Simulation summary

With LDA, we obtain for rhombohedral SnGeSb2Te5 (R3m) a computed band gap Eg of 0.00 eV.

Calculations on rhombohedral LiSnNO (R3m) with GGA-PBEsol yield an incompressibility of 85 GPa.

Calculations on orthorhombic Hf6Nb2CrIn3 (Cmmm) with AM05 yield a DOS within ~0.4 eV of EF of 0.878 states/eV per atom.

Calculations on tetragonal K2CdSiS4 (I-42m) with SCAN yield a formation energy from the elements of -1.18 eV atom⁻¹.

Calculations on hexagonal Y2Ni2Te (P-6m2) (biaxially strained by +2% in the (0001) plane, cell otherwise fixed) with SevenNet-0 (machine-learned potential) (remark: without LO-TO splitting) yield a highest phonon wavenumber at q = 0 (without LO–TO splitting) of 152 1/cm.

With r²SCAN, we obtain for orthorhombic PtNO2F6 (Cmmm) (under 2 GPa pressure) a total magnetic moment per atom of 0.10 μB/atom.

With HSE, we obtain for trigonal HfZr2C3 (P3m1) (+0.8% biaxial strain parallel to (0001)) a lattice parameter a of 3.606 Å, a lattice parameter c of 8.697 Å, a density of 6.731 g/cm³, a mean nearest-neighbour (NN) spacing of 2.188 Å, a shortest center-to-vertex distance in the C coordination polyhedron of 2.176 Å and a longest C–X distance (X = first-shell neighbor) of 2.202 Å.

With r²SCAN, we obtain for orthorhombic CoCuAl2 (Imm2) a computed band gap Eg of 0.00 eV.

With GGA-PBEsol, we obtain for tetragonal MoRu2Si (P4/mmm) a mean atomic volume of 13.3 Å³/atom.

With rVV10, we obtain for trigonal PtZrSe3Te (P3m1) (at the lattice parameters of HfZrSe3Te) a wavenumber of the lowest-lying optical phonon at the Brillouin zone centre (negative if imaginary) of 14.72 1/cm.

With HSE, we obtain for tetragonal Co4Ga3Ge (P4/mmm) (uniaxial strain ∥ [110]: -0.5%) a DOS within ~0.2 eV of EF of 0.316 states/eV per atom, a spin polarization near EF of -16.36 % and a maximum atom-resolved spin moment of 1.077 Bohr magnetons.

With HSE, we obtain for tetragonal MgCd2HgSe4 (I-42m) a wavenumber of the lowest-lying optical phonon at the Brillouin zone centre (negative if imaginary) of 38.24 1/cm.

With HSE, we obtain for NiCu (P-6m2) a DOS within ~0.2 eV of EF of 0.497 states/eV per atom and a mean Fermi velocity ⟨vF⟩ of 5.987 10⁵ m/s.

Calculations on rock-salt ZrC (Fm-3m) (-1% uniaxial strain along [111]) with HSE yield a mean atomic volume of 12.8 Å³/atom. In the lab, unstrained ZrC (Fm-3m) shows a volume of 12.98 Å³/atom (298 K, diffraction).

With GGA-PBEsol, we obtain for hexagonal Ti6InSi (P-6m2) a mean atomic volume of 16.3 Å³/atom.

Calculations on Ta2CrTiMn2 (C2/m) with GGA-PBEsol yield a DOS within ~0.2 eV of EF of 1.075 states/eV per atom, a spin polarization near EF of 20.44 %, a Voigt–Reuss–Hill shear modulus of 78.91 GPa, an E_Hill of 212.2 GPa, a maximum atom-resolved spin moment of 0.492 Bohr magnetons and a Poisson's ratio (Voigt–Reuss–Hill average) of 0.344.